DFT results

DFT (r2SCAN) gives Cd2B (P-3m1) an electronic density of states near the Fermi level (within about 0.2 eV) of 0.302 states/eV per atom.
HSE03 predicts that tetragonal Ni8Sn (I4/mmm, No. 139) (-3% (001) biaxial strain) (remark: doubtful) has an average volume per atom of 11.7 Å3/atom.
r2SCAN+rVV10 predicts that monoclinic Pt2S4Se4SnW (C2/m, No. 12) has an electronic density of states near the Fermi level (within about 0.4 eV) of 0.277 states/eV per atom and a highest zone-center phonon frequency of the computed cell of 354.9 cm^-1.
DFT (PBEsol) gives cubic CdF6Sn (Fm-3m, No. 225) (at 16 GPa) a static dielectric constant ε0 of 10.1.
rVV10 gives trigonal Hf2SSe5Zr (P3m1, No. 156) ([11-20] axis strained uniaxially by -0.5%) a lowest q = 0 optical phonon frequency ν_opt (minus sign if imaginary) of 18.13 cm^-1.
DFT (r2SCAN) predicts that chalcopyrite BCuSe2 (I-42d, No. 122) (-1.5% (100) biaxial strain) has an average volume per atom of 16.6 Å3/atom.
DFT (PBEsol) gives rhombohedral MgO2Zn (R3m, No. 160) (-1% (0001) biaxial strain) a strain along the (0001) plane normal of 0.752 %.
MACE-MPA-0 (machine-learned potential) gives Ni2CuAl5 (Pm) a lowest q = 0 optical phonon frequency ν_opt (minus sign if imaginary) of 76.15 cm^-1.
DFT (PBEsol) predicts that rhombohedral ClPSr2 (R-3m, No. 166) has a lowest q = 0 optical phonon frequency ν_opt (minus sign if imaginary) of 92.39 cm^-1, an average high-frequency dielectric constant of 5.587, an average κL at room temperature of 2.000 W/(m K), a phonon thermal conductivity perpendicular to the c-axis at room temperature of 2.435 W/(m K), a lattice thermal conductivity κL along c at room temperature of 1.130 W/(m K) and an average lattice thermal conductivity of the isotopically pure crystal at room temperature of 2.012 W/(m K).
DFT (PBEsol) gives orthorhombic CuIrMo2 (Fmmm, No. 69) an electronic density of states near the Fermi level (within about 0.4 eV) of 0.972 states/eV per atom and a highest zone-center phonon frequency of the computed cell of 232.1 cm^-1.
MACE-MPA-0 (machine-learned potential) gives tetragonal Ba3S6Ti2 (I4/mmm, No. 139) a lowest q = 0 optical phonon frequency ν_opt (minus sign if imaginary) of 43.07 cm^-1.
vdW-DF2 predicts that monoclinic AsCd2CsKP (C2/m, No. 12) (remark: doubtful: it includes the strain energy of another functional's geometry) has a ΔEf of -0.50 eV per atom.
rev-vdW-DF2 predicts that orthorhombic B2Co3Mn (Fmm2, No. 42) has an electronic density of states near the Fermi level (within about 0.4 eV) of 0.879 states/eV per atom, a spin polarization near the Fermi level of -21.97 % and a largest on-site spin moment of 2.396 μB.
DFT (r2SCAN) predicts that trigonal Cd2MgS3 (P3m1, No. 156) (-3% (0001) biaxial strain) has a strain along the (0001) plane normal of 2.788 %.
PBEsol+D3 gives monoclinic Cl2HgS2Sb2 (C2/m, No. 12) (remark: doubtful: it includes the strain energy of another functional's geometry) a ΔEf of -0.50 eV per atom.
DFT (PBEsol) predicts that triclinic AgCuIn2S2Se2 (P1, No. 1) has a bulk elastic modulus of 63 GPa.
N12 gives monoclinic Cu2S2Sc2SeTe (Cm, No. 8) (remark: doubtful: the gap is so narrow that the bands may be inverted) an electron band mass of 1.28 m₀.
DFT (r2SCAN) predicts that WCoNiSi3 (Pmm2) has a unit-cell parameter a of 3.822 Å, a unit cell dimension b of 3.833 Å, a c-axis length of 5.559 Å, a mass per unit volume of 7.865 g/cm^3, an avg. NN distance rNN of 2.343 Å and an average bond length from Co to its 8 closest atoms of 2.353 Å.
HISS gives Ba2AgSbO6 (I4/m) an average volume per atom of 14.2 Å3/atom.
Measurements on unstrained LiC2HO2 (P-1) find a volume of 9.79 Å³/atom (120 K, diffraction). DFT (PBEsol) gives triclinic LiC2HO2 (P-1, No. 2) ([100] axis strained uniaxially by +1.5%) an average volume per atom of 9.8 Å3/atom.
r2SCAN+SOC predicts that rhombohedral Cd2S2Te3Zn3 (R3m, No. 160) has a calculated band-gap energy of 0.24 eV.
r2SCAN+rVV10 predicts that BaSrNi4 (Immm) has a ΔEf of 0.12 eV per atom.
DFT (r2SCAN) gives trigonal C3MoSiTa (P3m1, No. 156) a lowest q = 0 optical phonon frequency ν_opt (minus sign if imaginary) of 86.71 cm^-1.
DFT (PBEsol) gives tetragonal AuMgPd2 (P4/mmm, No. 123) a ΔEf of -0.53 eV per atom.
DFT (PBEsol) predicts that monoclinic Cs2PbS3SeTh (Pm, No. 6) has a bulk elastic modulus of 37 GPa.
DFT (r2SCAN) predicts that HgZnSe2 (R3m) has an average volume per atom of 26.0 Å3/atom.
vdW-DF3-opt1 gives rhombohedral Ag2O6SiTe (R3, No. 146) an average volume per atom of 12.3 Å3/atom.
In experiments on Ga2O3 (C2/m), a = 4.982, c = 13.433 Å (298 K, on the paper's own axes). In experiments on Ga2O3 (β, C2/m) at ambient pressure, the density is 5.95 g/cm³. DFT (r2SCAN) gives monoclinic Ga2O3 (at 15 GPa) a unit-cell parameter a of 11.82 Å, a unit cell dimension b of 2.987 Å, a c-axis length of 5.741 Å, a mass per unit volume of 6.333 g/cm^3, an avg. NN distance rNN of 1.832 Å and a distance from gallium to the closest atom in its first coordination shell of 1.811 Å.
HSEsol predicts that Li2LaAlO4 (I-42m) has a calculated smallest valence-to-conduction band gap at the same k-point of 6.614 eV.
In experiments on MgO5Ti2 (Cmcm), the band gap is 3.6 eV (298 K). DFT (PBEsol) predicts that karrooite (MgO5Ti2) (Cmcm, No. 63) has a calculated band-gap energy of 2.83 eV.
DFT (PBEsol) gives MnNiCu2 (I4/mmm) (on the lattice of MnPtCu2) (remark: without LO-TO splitting) a highest optical phonon frequency at Γ of 222 cm^-1.
r2SCAN+rVV10 gives tetragonal Se5SnZn4 (I-4m2, No. 119) a ΔEf of -0.64 eV per atom.